First-principles data

Within vdW-DF2, half-Heusler zirconium nickel stannide is found to have an elastic constant C33 of 188 GPa, an elastic constant C44 of 56.7 GPa and an elastic constant C66 of 56.7 GPa. Measurements on Cr2N (P-31m) find a formation enthalpy of -30.8 kcal/mol (298.15 K, combustion calorimetry). Cr2N (chromium heminitride) [P-31m, No. 162] was studied in rVV10, where its formation energy equals -0.37 eV per atom. double perovskite barium zinc tungstate (on the r2SCAN structure) was studied in QSGW, where its calculated band gap equals 5.83 eV. AlI3 [P21/c] was studied in optB88-vdW, where its lattice constant a equals 9.602 Å, its lattice constant b equals 6.044 Å, its lattice constant c equals 11.910 Å and its cell angle β equals 107.90 degrees. cristobalite-like boron orthophosphate (on the r2SCAN structure) was studied in r²SCANh, where its calculated least direct gap equals 9.45 eV. Experimentally, CeAl2 (Fd-3m) has an ordered moment of 0.53 μB (for Ce). Within r²SCAN+rVV10, cubic Laves phase cerium dialuminide is found to have a spin moment of Ce of 0.92 μB. Measurements on Ru2SiTi (Fm-3m) find a = 5.96 Å (L2_1, powder, XRD Rietveld refinement). L21 Ru2SiTi was studied in BLYP, where its lattice constant a equals 6.078 Å. Measurements on AlCTa2 (P63/mmc) find a bulk modulus of 251 GPa (MAX phase). 211 MAX phase AlCTa2 was studied in r²SCAN0, where its bulk modulus equals 219 GPa. Measurements on Ag2BaS4Sn (I222) find a band gap of 1.77 eV (powder, UV-Vis-NIR diffuse reflectance). Within optB86b-vdW, Ag2BaS4Sn [I222, No. 23] is found to have a calculated band gap of 0.28 eV. In the lab, KO2 (I4/mmm) shows c = 6.72 Å (C11a type, tetragonal). Within PBE, tetragonal potassium dioxide [I4/mmm, No. 139] is found to have a lattice constant c of 6.770 Å. Experiment gives Rb2O (Fm-3m) a = 6.74 Å (fluorite, X-ray diffraction). antifluorite Rb2O [Fm-3m] was studied in optB86b-vdW, where its lattice constant a equals 6.733 Å. Measurements on ZnSb2O6 (P42/mnm) find a band gap of 3.35 eV (powder, UV-vis diffuse reflectance). ZnSb2O6 [P42/mnm] was studied in r²SCAN0, where its calculated band gap equals 4.33 eV. Within r2SCAN, alpha-SrSiO3 [C2/c] is found to have a cohesive energy of 6.25 eV per atom. As measured, YbS (Fm-3m) has a zone-centre LO phonon of 272 cm⁻¹ (300 K). Within LDA, rock-salt YbS [Fm-3m] (remark: the same as without the splitting, since it is a metal in LDA) is found to have a highest phonon at Γ with LO-TO splitting of 254 cm⁻¹. layered LiO2V was studied in optB86b-vdW, where its formation energy equals -2.42 eV per atom. Within vdW-DF3-opt2, Cu2MgS4Si [Pmn21, No. 31] is found to have a formation energy of -0.77 eV per atom. Within SCAN, tetragonal cerium dicarbide [I4/mmm, No. 139] (remark: in its own antiferromagnetic order) is found to have a net magnetic moment of 0.00 μB per atom. In experiments on AlHfNi2 (Fm-3m), the formation enthalpy is -232.8 kJ/mol (high-temperature direct synthesis calorimetry). Within rev-vdW-DF2, L21 AlHfNi2 is found to have a formation energy of -0.65 eV per atom. When NbSi2 (P6222) is measured, the formation enthalpy is -32.1 kcal/mol (298 K). C40 niobium disilicide [P6222, No. 180] was studied in revPBE+D3, where its formation energy equals -0.77 eV per atom. Experimentally, Sb2O5 (C2/c) has a = 12.65, b = 4.78, c = 5.42 Å (powder, X-ray diffraction, on the paper's own axes). Within AM05, Sb2O5 [C2/c] is found to have a lattice constant a of 12.746 Å, a lattice constant b of 4.845 Å, a lattice constant c of 5.472 Å and a cell angle β of 103.59 degrees. CsO8Te3Y [R-3, No. 148] (on the r2SCAN structure) was studied in QSGW with the vertex, where its calculated band gap equals 6.08 eV. Within r²SCAN+D4, orthorhombic Sb2Se3 [Pnma] is found to have a highest phonon at Γ with LO-TO splitting of 232 cm⁻¹. In the lab, YB4 (P4/mbm) shows a = 7.09, c = 4.01 Å (tetragonal D1e). Within optB86b-vdW, YB4 (yttrium tetraboride) [P4/mbm, No. 127] is found to have a lattice constant a of 7.093 Å and a lattice constant c of 4.013 Å. In the lab, AlLiO6Si2 (C2/c) shows a volume of 9.71 Å³/atom (293 K, diffraction). AlLiO6Si2 [C2/c, No. 15] was studied in HSE06+D3, where its volume equals 9.5 Å³ per atom.